Computed values

Within PBEsol, Cs2PbO3 (cesium lead oxide) in Cmc21, no. 36 (at 2 GPa) is found to have a computed direct band gap of 1.692 eV.
Within HSE06@PBE, InAl3N4 (indium aluminum nitride) in Cm, no. 8 (+1% uniaxial strain along [001]) is found to have a computed direct band gap of 3.434 eV.
SbSBr (antimony sulfide bromide) in Pnma, no. 62 (+2.25% biaxial strain in the (001) plane) was studied in LDA (VWN), where its computed direct band gap equals 1.653 eV. Experimentally, unstrained SbSBr (Pnma) has a band gap of 2.22 eV.
Within HSE03, GaB3N2As2 in Pmm2, no. 25 (on the lattice of GaB3N2P2) is found to have a computed direct band gap of 1.559 eV.
Within PBE, SnZn4S5 in I-4m2 is found to have a computed direct band gap of 1.443 eV.
Within LDA, MgZn4O5 (magnesium zinc oxide) in R3m, no. 160 (+3% biaxial strain in the (0001) plane) is found to have a computed direct band gap of 0.720 eV. Measurements on Zn0.8Mg0.2O (alloy, Fm-3m) find a smallest direct gap of 4.73 eV (film, abstract says band gap).
Within GW (G0W0 from PBE), Al2O3 (aluminium oxide) in R-3, no. 148 (+4.5% shear strain between [1-100] and [0001]) is found to have a computed direct band gap of 8.456 eV. As measured, unstrained Al2O3 (R-3c) has a band gap of 8.8 eV.
Within PBEsol0, Y2TaPO8 in Cm, no. 8 (on the lattice of La2TaPO8) is found to have a computed direct band gap of 5.625 eV.